Computed values

* ordered In0.75Ga0.25Se0.75S0.25 (No. 156), silicon substituting for gallium (SiGa), 1 of 4 replaced: r2SCAN+D3(BJ) (remark: doubtful: the moment doesn't fit the electron count, so bands are partly filled on this k-mesh) total magnetic moment per cell 0.556 μ_B, maximum local spin moment 0.062 μ_B
* GeS (No. 160), two-dimensional crystal, layer count 1: rev-vdW-DF2 (remark: doubtful) E_vac − E_CBM 4.20 eV; vs experiment: GeS (Pnma): electron affinity = 4.11 eV (photoemission ionisation energy minus band gap)
* Hg2MgZn5S4Te4 (P1): MACE-MPA-0+D3(BJ) (machine-learned potential) ΔE_f -0.50 eV atom⁻¹
* PdNiGeSi (No. 31), (100) slab, 3.5 Å slab: DFT (PBE) surface energy per unit area 1.13 J m-2
* ordered CdHf0.5Ti0.5O3 (No. 146): DFT (PBEsol) static ε_r 39.2
* rock-salt LiCl (Fm-3m), (001) surface, 15.4 Å film: PBE+D3 E_vac − E_CBM 0.55 eV
* SrZn13 (No. 226), gallium substituting for zinc (GaZn) (12-fold site), 1 of 26 replaced: PBE+D3(BJ) DOS within ~0.4 eV of E_F 0.191 states/eV per atom
* Fe (Fm-3m), (111) surface, 9.8 Å film: DFT (PBE) (remark: doubtful) DOS within ~0.2 eV of E_F 1.792 states/eV per atom
* HfMoSi (No. 62): DFT (PBEsol) length of lattice vector a 6.902 Å, lattice parameter b 3.457 Å, c lattice constant 8.131 Å, crystal density 10.36 g/cm^3, mean NN distance 2.565 Å, shortest interatomic distance 2.493 Å
* ordered Ti2Ga0.5Al0.5C (No. 187): DFT (PBEsol) DOS within ~0.4 eV of E_F 0.385 states/eV per atom
* ordered InP0.25Sb0.5As0.25 (No. 6): DFT (PBEsol) ΔE_f -0.11 eV atom⁻¹
* Sr2HfRuO6 (I4/m): DFT (PBE) net magnetization 0.20 μB/atom
* NbW2S6, two-dimensional crystal: DFT (r2SCAN) DOS within ~0.4 eV of E_F 0.297 states/eV per atom
* 2H-SiC (P63mc), (10-10) surface, 10.7 Å film, hydrogen-capped: optB88-vdW calculated smallest direct gap 3.222 eV; vs experiment: bulk SiC (cubic, F-43m): smallest direct gap = 6.0 eV (300 K)
* Sb2Se2Te (R3m), sheet, 1 layer: optB88-vdW (remark: doubtful: it includes the strain energy of another functional's geometry) ΔE_f -0.16 eV atom⁻¹
* Ba2ZnWO6 (No. 225): DFT (LDA) average volume per atom 12.9 A^3/atom; vs experiment: volume = 13.37 Å³/atom (diffraction)
* ZnHg2S2Se (P3m1): DFT (PBE) calculated electronic band gap 0.00 eV
* ordered Si0.125Ge0.875 (No. 215): DFT (LDA) aggregate shear-wave velocity V_S 3.330 km/s, Debye temperature (elastic) 393.6 K
* CuPN2 (No. 122), (110) slab, 7.7 Å slab: PBE+D3(BJ) calculated electronic band gap 1.46 eV
* IrPtCo2Ni4Si8 (No. 8): GFN1-xTB (tight binding) (remark: doubtful: it relaxed to a cell whose proportions differ from the given one's by over 8%) average volume per atom 13.9 A^3/atom
* SnSi2Ge3 (I-4m2), neutral Ge-on-Si antisite, 30-atom cell: DFT (PBEsol) average nearest-neighbor outward relaxation at the defect site 0.045 Å, maximum change in position of a host atom 0.047 Å
* AlGa3PBi2Sb (Cm): hybrid DFT (HSE06) (remark: doubtful: it includes the strain energy of another functional's geometry) mixing energy relative to Ga4PBi2Sb and Al4PBi2Sb in the I-42m structure 2.024 meV/atom
* GeSi3 (R3m), (11-20) surface, 5.8 Å film, hydrogen-capped: RPBE VBM depth below vacuum 4.75 eV
* ordered Sc0.5Ga0.5N (No. 156), (11-20) slab, 8.4 Å slab: DFT (PBEsol) E_vac − E_CBM 2.55 eV
* ordered Ga1.5Al0.5O3 (No. 146), tin substituting for gallium (SnGa) (site 1 of 3), 1 of 12 replaced: AM05 (remark: doubtful: it includes the strain energy of another functional's geometry) substitution energy E_sub 2.84 eV
* Hf3NbN4 (Pm-3m), Se substituting for N (next to 4 Hf and 2 Nb), 12.5% Se: DFT (PBEsol) DOS within ~0.4 eV of E_F 0.404 states/eV per atom
* ordered Ge0.4Si0.6 (No. 2), arsenic substituting for germanium (AsGe) (next to 2 Ge and 2 Si), 1 of 16 replaced: DFT (r2SCAN) length of lattice vector a 3.895 Å, lattice parameter b 5.536 Å, c lattice constant 10.33 Å, average distance from the dopant site to its 4 nearest neighbors 2.465 Å, relative change in mean atomic volume -0.208 %
* CoNiGeSi (No. 4): DFT (r2SCAN) DOS within ~0.2 eV of E_F 0.416 states/eV per atom
* β-Nb3Br8: PBE+D3(BJ) ΔE_f -1.15 eV atom⁻¹
* RuPdSi4 (No. 166), neutral vacant ruthenium site (VRu), 24-atom supercell, referenced to the pure elements: PET-OMAD-S (machine-learned potential) E_f 2.09 eV
* Li3Al2 (No. 166), tin substituting for aluminum (SnAl), +1% equibiaxial strain in (0001) ∥ cubic {111}, replacing 1 in every 14: DFT (PBEsol) length of lattice vector a 4.486 Å, c lattice constant 14.15 Å, average distance from the dopant site to its 14 nearest neighbors 2.995 Å, relative change in mean atomic volume 0.419 %
* cubic perovskite SrZrO3: DFT (PBE) length of lattice vector a 4.175 Å, crystal density 5.176 g/cm^3, mean NN distance 2.260 Å, average distance between Zr and its 6 nearest neighbours 2.087 Å; vs experiment: a = 4.154 Å (cubic perovskite, high-temperature phase, stable above 1360 K), density = 5.48 g/cm³ (cubic, theoretical (X-ray) density)